DFT results

[r²SCANh] Pb5Ta4O15 (P-3m1): cell volume per atom = 13.4 Å3/atom
[r2SCAN] TiIn₂Sn (P2/m): maximum local moment m_max = 0.79 μ_B, saturation magnetization = 0.00 T, absolute DOS spin polarization at EF = 0.00 %, energy advantage of parallel spin alignment over the best alternative arrangement = -24 meV per magnetic atom
[r2SCAN] Ba₅Zr₂P₃ (P4/mmm): cell volume per atom = 38.0 Å3/atom
[r2SCAN] MgScZrN₃ (01-18) (R3m): surface energy per unit area = 1.48 J m⁻²
[r²SCAN+DMFT at 600 K with a fixed double counting] Fe₉Be₉AlSi₈ (I4mm), double counting: fixed, bands: r2scan, kelvin: 600: magnetic-ion character at the poorer band edge in DMFT, set to 0 if gapless or if a wide band determines the gap = 0.00 %
[r2SCAN] Cs₃Ag₃Bi₂ (Cmce): cell volume per atom = 42.2 Å3/atom
[r²SCAN+U] Mn₂WF₇ (111) (C2): surface energy per unit area = 0.53 J m⁻²
[r²SCAN+rVV10] Li(CF4)3(PF6) (P-1): formation energy with respect to competing phases = 32 meV/atom
[r2SCAN] magnesium orthogermanate (Imma): volumetric mass density = 4.26 g/cm^3, atomisation energy per atom = 5.18 eV atom⁻¹ [experimental value: Mg2GeO4 (orthorhombic, Pnma): density 4.02 g/cm³]
[r²SCAN+rVV10] CaC₂As₂ (P-1): net magnetic moment μ = 0.00 Bohr magnetons per atom
[r2SCAN] Fe₂Ni₃Si₃ (Cmcm): cell volume per atom = 11.2 Å3/atom
[PBEsol] orthorhombic dicobalt phosphide: bulk modulus = 259 GPa
[r²SCAN+rVV10] Ta₃Ir₃Bi₂ (P-1): formation enthalpy = -0.42 eV atom⁻¹
[r2SCAN] TaFeC (P4/mmm): μ_0M (r2SCAN) = 0.00 T
[r²SCAN+U] Ni₂ZrO₅ (P1): maximum local moment m_max = 1.58 μ_B, saturation magnetization = 0.28 T, energy advantage of parallel spin alignment over the best alternative arrangement = 20 meV per magnetic atom
[r²SCAN+rVV10] MgMoF8 (P-1): cell volume per atom = 12.9 Å3/atom
[HSE06] Na4CaCd3Zr2O10 (P1): calculated electronic band gap = 3.71 eV
[r2SCAN] MnFeSb (P6₃mc): volumetric mass density = 7.82 g/cm^3, atomisation energy per atom = 3.38 eV atom⁻¹, electronic density of states at the Fermi level N(EF) = 0.285 per eV per atom
[r²SCAN+rVV10] In₂BiAs (I-42d): net magnetic moment μ = 0.00 Bohr magnetons per atom
[r2SCAN] CsAu (P213): cell volume per atom = 40.8 Å3/atom [experimental value: CsAu (Pm-3m): volume 38.71 Å³/atom (diffraction)]
[r²SCAN+U] FeInHf₂O₆ (Ibca): cell volume per atom = 13.1 Å3/atom
[r²SCAN+U] Mg₁₀Mn₉FeGe₁₀O₄₀ (R-3m): volumetric mass density = 4.84 g/cm^3, formation energy with respect to competing phases = 9 meV/atom
[r2SCAN] Sr₃Ca₅Mn₈O₂₄ (011) (Pm) (remark: may be polar): surface energy per unit area = 1.54 J m⁻²
[r²SCAN+rVV10] Bi2SiSe5 (C2/m): formation enthalpy = -0.32 eV atom⁻¹
[r2SCAN] SrY2BiSe6 (P2/m): calculated minimum vertical gap between the valence and conduction bands = 1.46 eV
[diffusion Monte Carlo on cohesion (with LDA's fixed nodes, against r²SCAN+rVV10)] Si3PCl (Pmn21): DMC correction to the cohesive energy = -0.13 eV atom⁻¹
[r²SCAN+rVV10] La₅Sb₄P (R-3m): cell volume per atom = 33.3 Å3/atom
[r2SCAN] NiIrO4 (Cmmm): maximum local moment m_max = 1.47 μ_B, saturation magnetization = 0.00 T, absolute DOS spin polarization at EF = 0.00 %, energy advantage of parallel spin alignment over the best alternative arrangement = -16 meV per magnetic atom
[r²SCAN+DMFT at 600 K with a fixed double counting] MoMnRu₆ (P-6m2), double counting: fixed, bands: r2scan, kelvin: 600: magnetic-ion character at the poorer band edge in DMFT, set to 0 if gapless or if a wide band determines the gap = 0.00 %
[r²SCAN+U] Ac₂Mo₂O₇ (I4₁/a): volumetric mass density = 7.93 g/cm^3, formation energy with respect to competing phases = 41 meV/atom
[r²SCAN+rVV10] InSn₂Sb (101) (I-42d) (remark: perhaps lowered by a distortion): surface energy per unit area = 0.61 J m⁻²
[r2SCAN] Nb₃V₂Mn₇ (R3m): maximum local moment m_max = 2.43 μ_B, saturation magnetization = 0.00 T, absolute DOS spin polarization at EF = 0.00 %